First-principles data

DD-r2SCANH run on ZnV2O6 (space group C2), -2% strain applied along the [100] axis finished: calculated band gap = 4.7 eV [observed: ZnV2O6 (C2): optical gap = 2.09 eV (from a Tauc plot for an indirect gap, at an unstated temperature, by diffuse reflectance, on a powder)]